## In$_4$AlAs$_4$Sb (space group R3m), sheared by +0.75% between the [1$\bar{1}$00] and [11$\bar{2}$0] axes
HSE06 hybrid DFT results
computed E$_{gap}$: 0.50 eV

## Sr$_2$CuGe (space group Amm2)
HSE06 hybrid DFT results
computed E$_{gap}$: 0.00 eV

## Ba$_2$ZrFeO$_6$ (space group Fm$\bar{3}$m)
DFT (PBEsol) results
computed E$_{gap}$: 0.00 eV

## SrMnCoAs$_2$ (space group F222)
HSE06 hybrid DFT results
computed E$_{gap}$: 0.00 eV

## PtCoGeSi (space group Pmn21)
HSEsol+SOC results
computed E$_{gap}$: 0.00 eV

## MgO (space group Fm-3m), -2% uniaxial strain along [001]
r2SCAN meta-GGA results
computed E$_{gap}$: 5.81 eV
experiment: unstrained MgO (cubic, Fm-3m): band gap = 7.5 eV

## Sr2MgB2O6 (space group C2/m)
HSE06 hybrid DFT results
computed E$_{gap}$: 6.57 eV
experiment: optical gap = 7.21 eV (single crystal, UV cut-off edge in transmission)

## Zr3NiO (space group Cmcm)
HSE06 hybrid DFT results
computed E$_{gap}$: 0.00 eV

## LaNbO4 (space group I41/a)
r2SCAN meta-GGA results
computed E$_{gap}$: 4.67 eV
experiment: LaNbO4 (monoclinic fergusonite, C2/c): band gap = 4.35 eV (powder, UV-vis diffuse reflectance)

## Ca$_2$Os$_2$Si$_2$C (space group C2/m)
HSE06 hybrid DFT results
computed E$_{gap}$: 0.00 eV

## LiCd$_2$InS$_4$ (space group I$\bar{4}$2m)
HSE06 hybrid DFT results
computed E$_{gap}$: 2.71 eV

## L12 NbIr$_3$, at 2 gigapascals
HSE12 results
computed E$_{gap}$: 0.00 eV

## CoW (space group Pm$\bar{3}$m), lattice parameters set to CoFe values
HSE06 hybrid DFT results
computed E$_{gap}$: 0.00 eV

## LaMg$_4$Ge$_3$ (space group P4/mmm)
vdW-DF-C09 results
computed E$_{gap}$: 0.00 eV

## CuGa3As2Se2 (space group P-4m2), at 3 GPa
SCAN0 results
computed E$_{gap}$: 2.08 eV

## PdSe$_2$ (space group P2$_1$/c), (001)-plane biaxial strain: +1%
r2SCAN+rVV10 results
computed E$_{gap}$: 0.29 eV
experiment: unstrained PdSe2 (Pbca): band gap = 0.4 eV (thermal gap)

## SnS$_2$ (space group Pna2$_1$)
HSE06 hybrid DFT results
computed E$_{gap}$: 2.86 eV
experiment: SnS2 (P-3m1): band gap = 2.28 eV (single crystal, XPS and inverse photoemission)

## Ca$_3$PI$_3$ (space group Pmm2)
B1WC results
computed E$_{gap}$: 2.99 eV

## MgCd$_2$S$_2$Te (space group P3m1), (0001)-plane biaxial strain: +1.5%
HSE06 hybrid DFT results
computed E$_{gap}$: 1.10 eV

## Sn$_3$S$_2$Se$_4$ (space group P3m1), [0001] axis strained uniaxially by +1%
HSE06+D3(BJ) results
computed E$_{gap}$: 1.34 eV

## ordered Mg$_{0.6}$Zn$_{0.4}$O (space group Immm)
RS-DDH results
computed E$_{gap}$: 5.34 eV

## NbRu$_2$Pt (space group C2/m)
HSE03 results
computed E$_{gap}$: 0.00 eV

## BaRaCaSeO6 (space group F-43m), on the lattice of BaRaCaTeO6
WC results
computed E$_{gap}$: 1.76 eV

## wurtzite ZnS (space group P63mc)
SG4 results
computed E$_{gap}$: 2.21 eV
experiment: band gap = 3.91 eV (2H, 2 K, gap at Gamma)